Simulation summary

Calculations on WS2 (P-6m2, no. 187) (-0.75% biaxial strain in the (0001) plane) with CHGNet 0.3.0+D3(BJ) (machine-learned potential) yield a cell volume per atom of 17.8 Å³ per atom. Experimentally, unstrained WS2 (R3m) has a volume of 17.74 Å³/atom (diffraction).

With DFT-PBEsol, we obtain for CeNi (Pm-3m, no. 221) a cell volume per atom of 18.8 Å³ per atom.

With GFN1-xTB (tight binding), we obtain for NbW3SSe7 (P3m1, no. 156) (at 4.5 GPa) a cell volume per atom of 17.1 Å³ per atom.

Calculations on La2Ga2In2O (I4/mmm, no. 139) with HSEsol yield a cell volume per atom of 23.6 Å³ per atom.

Calculations on Sr5Bi2OS (P4/mmm, no. 123) with WC yield a cell volume per atom of 30.6 Å³ per atom.

Calculations on CF3I (Cmce, no. 64) with rVV10 (remark: doubtful: this method may have relaxed the cell to another structure than the given one) yield a cell volume per atom of 19.8 Å³ per atom.

Calculations on ordered Sn0.25Ge0.75Se0.75Te0.25 (Amm2, no. 38) (+1% biaxial strain in the (100) plane) with DFT (LDA) yield a cell volume per atom of 24.0 Å³ per atom.

Calculations on CoNi3Se2S2 (Cmm2, no. 35) with DFT (r2SCAN) yield a cell volume per atom of 17.5 Å³ per atom.

With PET-OMat-S (machine-learned potential), we obtain for CoNi (P-3m1, no. 164) a cell volume per atom of 10.8 Å³ per atom.

Calculations on α-Sr2VO4 (I4/mmm) (-0.5% biaxial strain in the (100) plane) with MACE-MPA-0 (machine-learned potential) yield a cell volume per atom of 13.7 Å³ per atom. Experimentally, unstrained Sr2VO4 (I4/mmm) has a volume of 13.22 Å³/atom (diffraction).

With DFT-PBEsol, we obtain for InGa2B2P5 (R3m, no. 160) a cell volume per atom of 17.4 Å³ per atom.

With DFT (r2SCAN), we obtain for Ta4Co5 (I4/mmm, no. 139) a cell volume per atom of 13.5 Å³ per atom.

With DFT-PBEsol, we obtain for Na5AgAs2S8 (Pm) (-0.75% uniaxial strain along [010]) a cell volume per atom of 25.3 Å³ per atom.

With DFT-PBEsol, we obtain for MgAu5Ag2 (I4/mmm, no. 139) a cell volume per atom of 16.8 Å³ per atom.

Calculations on CaZnBiSb (I4/mmm) (-1% biaxial strain in the (100) plane) with DFT-PBEsol yield a cell volume per atom of 25.3 Å³ per atom.

Calculations on Sn3GeSi2 (C222) with DFT (r2SCAN) yield a cell volume per atom of 27.7 Å³ per atom.

Calculations on Pb7SnSe8 (Fm-3m, no. 225) (+1% biaxial strain in the (001) plane) with DFT-PBEsol yield a cell volume per atom of 28.6 Å³ per atom.

Calculations on ordered Ba0.5Sr0.5CdZnN2 (Amm2, no. 38) with DFT-PBEsol yield a cell volume per atom of 17.4 Å³ per atom.

With SevenNet-0 (machine-learned potential), we obtain for Pt2Cu3Au3 (Pm, no. 6) (Pm order with 33% unlike pairs) a cell volume per atom of 15.3 Å³ per atom.

With DFT-PBEsol, we obtain for CaC2-type BaO2 a cell volume per atom of 16.3 Å³ per atom. In experiments on BaO2 (I4/mmm), the volume is 16.33 Å³/atom (diffraction).

With DFT (r2SCAN), we obtain for Hf2MoSiC4 (P3m1) (P3m1 order with 20% unlike pairs) a cell volume per atom of 13.7 Å³ per atom.

Calculations on CsTmS2 (R-3m, no. 166) (-1% biaxial strain in the (0001) plane) with SevenNet-l3i5 (machine-learned potential) yield a cell volume per atom of 28.2 Å³ per atom.

With hybrid DFT (HSE06), we obtain for Hf3NbCN3 (Amm2, no. 38) (-1.5% biaxial strain in the (001) plane) a cell volume per atom of 11.3 Å³ per atom.

Calculations on Ti5Ga6 (Cmmm, no. 65) with DFT-PBEsol yield a cell volume per atom of 15.5 Å³ per atom.